1. Si2Se3S (Cm): PET-OMAD-S+D3(BJ) (machine-learned potential) bulk modulus 19 GPa
2. hexagonal ScZnSi (P-6m2, #187): WC density of states within about 0.4 eV of the Fermi level 0.433 states/eV per atom
3. rhombohedral BiFeO3 (R3c, #161), Mn-for-Fe substitution, 1-in-6 replacement: vdW-DF-cx (remark: doubtful: it includes the strain energy of another functional's geometry) substitution energy -0.86 eV
4. HfSeTe (P3m1), Br substituting for Se, 1 in 9: PBE+D3(BJ) density of states within about 0.4 eV of the Fermi level 0.254 states/eV per atom
5. orthorhombic Cu6AlSn (Pmm2, #25), neutral Cu vacancy (site 2 of 4), pure-element reservoirs, 32-atom supercell: PBEsol defect formation energy 0.77 eV
6. HfNI (R-3m), Zr substituting for Hf, 1 in 8: r²SCAN+D3(BJ) lattice constant a 3.685 Å, lattice constant c 31.49 Å, mean distance from the doped site to its 4 nearest neighbours 2.179 Å, change in volume per atom 0.325 %
7. SiGeN2O (Cc): PBE volume 13.2 Å³ per atom
8. tetragonal LiFeP(100) surface (P4/nmm, #129), film 9.1 angstroms in thickness: PBE (remark: doubtful) density of states within about 0.2 eV of the Fermi level 0.669 states/eV per atom
9. monoclinic In4Ga3AlN8 (Pm, #6), Sn-for-Ga substitution (site 3 of 3), 1-in-6 replacement: PBE lattice constant a 8.088 Å, lattice constant b 3.395 Å, lattice constant c 8.162 Å, mean distance from the doped site to its 4 nearest neighbours 2.116 Å, change in volume per atom 2.584 %
10. KTiPBr2 (P-6m2), Se substituting for P, 1 in 7: PBEsol substitution energy -1.39 eV
11. Al2In2AsSb3 (Cmm2): HSE06 (remark: doubtful: it includes the strain energy of another functional's geometry) energy of mixing from Al4AsSb3 and In4AsSb3 in the P-43m structure 9.495 meV/atom
12. trigonal Cd3ZnSe2Te2 (P3m1, #156), neutral Cd-on-Se antisite defect (next to 1 Cd and 3 Zn), pure-element reservoirs, 32-atom supercell: PBE defect formation energy 2.80 eV
13. monoclinic Na3LiS6 (Cm, #8): PBEsol (remark: doubtful: the cell and its end members may not have kept one structure) energy of mixing from Na2S3 and Li2S3 in the Cmc21 structure 11.35 meV/atom
14. orthorhombic Cd3Zn2Te5 (Imm2, #44), Cl-for-Te substitution (next to 1 Cd and 3 Zn), Cl doping level: 20%: r2SCAN lattice constant a 4.612 Å, lattice constant b 22.34 Å, lattice constant c 6.208 Å, mean distance from the doped site to its 4 nearest neighbours 2.639 Å, change in volume per atom -1.340 %
15. B1 NaBr(110) surface, film 12.5 angstroms in thickness: HSE06@PBE electron affinity 2.03 eV [experimental value: NaBr (Fm-3m): electron affinity = 0.4 eV (experimental parameter quoted from the review by Poole et al.)]
16. trigonal InGaSe2 (P-3m1, #164), 2D slab, 2-layer stack: PBEsol+D3(BJ) mean electron mass 0.15 electron masses
17. rhombohedral Ga4AlSb5(11-20) surface (R3m, #160), film 8.7 angstroms in thickness: PBEsol surface energy 0.56 J/m²
18. Hf2TiMoC4 (C2/m), (010) surface, 7.9 Å film: PBEsol mean distance to the nearest neighbour 2.096 Å, distance between the film's outermost nuclei 6.337 Å, shortest distance between two atoms 1.997 Å
19. monoclinic LuNbO4 (P2/c, #13), neutral Nb vacancy, pure-element reservoirs, 24-atom supercell: MACE-MPA-0 (machine-learned potential) defect formation energy 16.24 eV
20. NiCu (C2/m), (110) surface, 9.5 Å film: r2SCAN (remark: doubtful) work function 4.31 eV
21. cubic BaTiO3 (Pm-3m): r2SCAN longitudinal speed of sound in a polycrystal 7.511 km/s, transverse speed of sound in a polycrystal 4.447 km/s, elastic Debye temperature 627.3 K [experimental value: BaTiO3 (P4mm): longitudinal speed of sound = 5.5 km/s (sample density 5.6 g/cm3), transverse speed of sound = 3.16 km/s (ceramic, poled, 90° cut to poling axis)]
22. rhombohedral HfTa4C5 (R-3m, #166), neutral Hf vacancy, 40-atom supercell: PBEsol mean outward shift of the defect site's first shell of neighbours 0.049 Å, largest shift of a host atom 0.082 Å
23. trigonal Cd3SSeTe (P3m1, #156), neutral Te vacancy (site 2 of 2), pure-element reservoirs, 36-atom supercell: vdW-DF (remark: doubtful: it includes the strain energy of another functional's geometry) defect formation energy 0.97 eV
24. orthorhombic RbYCdAs2 (Cmc2_1, #36): PBE+rVV10L (remark: doubtful: it includes the strain energy of another functional's geometry) energy of formation -0.68 eV per atom
25. ZrSnS2Se2, 2D slab: PBEsol work function 6.26 eV
26. Ge2SnN4 (R3m): r2SCAN (remark: doubtful) hole mass (harmonic mean over directions) 1.158 m_e
27. tetragonal PtFeCo3Ni3 (P4mm, #99), Cu-for-Co substitution (next to 4 Co, 4 Fe and 4 Ni), biaxial ε∥ = -1.5% on (001), 8.33% Cu: PBE lattice constant a 3.540 Å, lattice constant c 7.378 Å, mean distance from the doped site to its 12 nearest neighbours 2.531 Å, change in volume per atom 0.198 %
28. NiAs-type NiSb(11-20) surface, film 7.8 angstroms in thickness: revPBE work function 4.56 eV
29. LaAlO3 (I4/mcm), (100) surface, 10.8 Å film: PBE ionization potential 6.13 eV
30. Ag4LiZn3 (Im-3m): LDA density of states within about 0.4 eV of the Fermi level 0.290 states/eV per atom
31. HfSnS2Se2 (P2/m): PET-OMAD-S+D3(BJ) (machine-learned potential) volume 22.2 Å³ per atom
32. W, (111) film, about 7 Å thick, with Ta for the outermost W: revPBE work function 3.49 eV